First-principles data

We ran DFT-r2SCAN on LiSr4TaNb2O12 (I4/mmm, no. 139) and found that its volume is 13.0 Å³/atom. When ZrTi2Pt3Si3 (P3m1, no. 156) is calculated with SevenNet-0 (machine-learned potential), the volume is 17.9 Å³/atom. When ScFe5 (P6/mmm, no. 191) is calculated with DFT-r2SCAN (remark: doubtful), the volume is 13.9 Å³/atom. When ZrNbSb (I4/mmm, no. 139) is calculated with DFT-PBEsol, the volume is 20.6 Å³/atom. When CaNb2O6 (calcium metaniobate) (P-31m, no. 162) is calculated with MACE-MPA-0 (machine-learned potential), the volume is 13.9 Å³/atom. As measured, CaNb2O6 (Pbcn) has a volume of 12.41 Å³/atom (diffraction). When CaRuO3 (calcium ruthenium trioxide) (P6_322, no. 182) is calculated with HSEsol, the volume is 12.9 Å³/atom. As measured, CaRuO3 (Pnma) has a volume of 11.29 Å³/atom (diffraction). When PtSbSe (Pmn2_1, no. 31) is calculated with BEEF-vdW, the volume is 23.6 Å³/atom. When Cu2ZnO3 (Pmmn, no. 59) is calculated with DFT-PBEsol, the volume is 10.2 Å³/atom.